tetragonal MoPd3 (I4/mmm) by DFT-HSE06 => elastic stiffness constant C13 180.5 GPa, elastic stiffness constant C33 327.2 GPa, elastic stiffness constant C44 128.7 GPa, Hill-averaged Poisson ratio 0.316, longitudinal sound velocity vl (polycrystalline) 5.577 km/s, vt (polycrystal) 2.890 km/s
orthorhombic PdAgO2 (Pmna) by PBEsol+DMFT => maximum long-time d-shell magnetic moment in the paramagnetic phase 0.021 μ_B, largest instantaneous d-shell magnetic moment 0.872 μ_B, effective mass enhancement 1.011
monoclinic InAlTe3 (P2_1/m) by SCAN0 => theoretical direct gap Eg,dir 2.040 eV
tetragonal CaPd5Si (P4/mmm) by SevenNet-l3i5 (machine-learned potential) => elastic stiffness constant C44 38.25 GPa, Hill-averaged Poisson ratio 0.347, longitudinal sound velocity vl (polycrystalline) 4.572 km/s, vt (polycrystal) 2.214 km/s, Debye characteristic temperature from elastic data 288.8 K
chalcopyrite AgAlS2 by TPSSh => cell volume per atom 21 Å3/atom [experiment: volume = 20.80 Å³/atom (diffraction)]
rhombohedral ordered Cd0.4Zn0.6S0.4Te0.6 (R3m) by PET-MAD-S 1.6 (machine-learned potential) => elastic stiffness constant C44 17.44 GPa, Hill-averaged Poisson ratio 0.323, longitudinal sound velocity vl (polycrystalline) 3.787 km/s, vt (polycrystal) 1.936 km/s, Debye characteristic temperature from elastic data 214.8 K
monoclinic Sr2As2O2S3 (C2/m) by MACE-MPA-0+D3(BJ) (machine-learned potential) => cell volume per atom 20 Å3/atom
Lu2PtAg (P4/mmm) by SCAN => cell volume per atom 20 Å3/atom
tetragonal LaZr2Ga2 (I4/mmm) by DFT-r2SCAN => density 6.442 g/cm^3, mean NN distance 2.829 Å, lattice parameter along the a axis 4.348 Å, lattice parameter c 12.56 Å, Zr-site bond length averaged over the 8 nearest neighbours 2.971 Å
orthorhombic ordered Mg0.5Zn0.5S (Pmc2_1) by GW (G0W0 from r2SCAN) => theoretical direct gap Eg,dir 4.452 eV
trigonal Mg2Cd4S3Se3 (P3m1), P = 1.5 GPa by DFT-PBEsol (remark: doubtful) => mean high-frequency relative permittivity 5.950, zero-frequency electronic refractive index (directional average) 2.439
tetragonal ordered Ga0.8Al0.2N (I-4m2), P = 2 GPa by DFT-PBEsol => theoretical VBM–CBM gap 2.2 eV [experiment: Ga0.8Al0.2N (alloy, P63mc): band gap = 3.81 eV (film, photoluminescence peak)]
Ti2ZrVGe2 (P-4m2), -1% biaxial strain in the (001) plane by DFT-PBEsol => density of states within about 0.2 eV of the Fermi energy 0.841 states/eV per atom, ΔE vs. the undeformed cell 2.672 meV atom⁻¹, average in-plane stress (tensile positive) -2.767 GPa
tetragonal Cs2TeO4 (I4/mmm), keeping the Rb2TeO4 lattice by DFT-r2SCAN => low-frequency dielectric constant 15
triclinic ordered BaHf0.5Zr0.5SiO5 (P-1) by DFT-PBEsol (remark: doubtful) => cell volume per atom 14 Å3/atom
trigonal MgCdSnS3 (P3m1), biaxial ε∥ = +0.5%, (11-20) plane by PET-OMat-S (machine-learned potential) (remark: without LO-TO splitting) => highest Γ-point phonon frequency 277 cm⁻¹
SrCaMgAsP (Cmc21) by DFT-PBEsol (remark: doubtful) => mean high-frequency relative permittivity 8.908, zero-frequency electronic refractive index (directional average) 2.985
FeRu3Ga12 (Amm2), +3.6% biaxial strain in the (001) plane, other dimensions held by evGW0@r2SCAN => theoretical direct gap Eg,dir 0.456 eV
rhombohedral ordered In0.6Al0.4P0.4Sb0.6 (R3m) by DFT-r2SCAN => cell volume per atom 29 Å3/atom
tetragonal Fr2K2OCl2 (I4/mmm) by DFT-PBEsol (remark: doubtful) => mean high-frequency relative permittivity 3.064, zero-frequency electronic refractive index (directional average) 1.750
rhombohedral RhNiSi4 (R-3m) by DFT-PBEsol => cell volume per atom 14 Å3/atom
cubic Ca2TiSnO6 (Fm-3m) by DFT-PBEsol => mean high-frequency relative permittivity 4.944, zero-frequency electronic refractive index (directional average) 2.224, extraordinary minus ordinary refractive index 0.000
monoclinic GaAl2N2P (Cm) by DFT-r2SCAN => electron effective mass 0.32 mₑ
tetragonal SrZnGeS4 (I-4) by PET-OMat-S+D3(BJ) (machine-learned potential) => E_f -1.1 eV/atom